Crystal	Symmetry	Case	Theory	Mean atomic volume [Å³/atom]	experiment
Au-Ga compound AuGa$_2$	P$\bar{3}$m1	-	AM05	17	AuGa2 (Fm-3m): volume = 18.57 Å³/atom (diffraction)
Zr-Mo-Pd compound ZrMoPd$_6$	Pmm2	-	EAM (force field)	16	-
PbZnSSe	P4/mmm	pressurized to 2 GPa	GGA-PBEsol	22	-
Hg$_3$Zn$_3$SeTe$_5$	P3m1	-	r²SCAN	31	-
lead bismuth tantalum oxide Pb$_2$BiTaO$_6$	P4/mmm	-	RPBE	16	-
indium aluminum antimonide InAlSb$_2$	Ima2	-	PET-MAD-S 1.6 (machine-learned potential)	32	-
h-boron nitride	-	-	optB88-vdW	9	volume = 9.04 Å³/atom (diffraction)
Ta2N	P-3m1	-3.6% uniaxial strain along [0001]	GGA-PBEsol	13	-
Fe-Co-Ni compound Fe$_2$CoNi	Pmmm	(001) in-plane biaxial strain of -1%	PET-OMat-S (machine-learned potential)	10	-
Pt-Al compound Pt$_3$Al	Pm$\bar{3}$m	(001) in-plane biaxial strain of +1.6%	MEAM (force field)	15	-
Al9Co2Nd	P6/mmm, no. 191	-	GGA-PBE	17	-
Ta-Au compound TaAu$_7$	Im$\bar{3}$m	-	EAM (force field)	18	-
NiMoP2	P63/mmc	+2.4% uniaxial strain along [0001]	GGA-PBEsol	13	-
MgZn3Te4	P63mc	-	MACE-MPA-0 (machine-learned potential)	31	-
bismuth antimonate (BiSbO$_4$)	Cmmm	+0.8% [010] uniaxial strain	GGA-PBE	15	unstrained BiSbO4 (C2/c): volume = 12.86 Å³/atom (293 K, diffraction)
SnSi2Ge3	P3m1	-2% uniaxial strain along [0001]	GFN1-xTB (tight binding)	24	-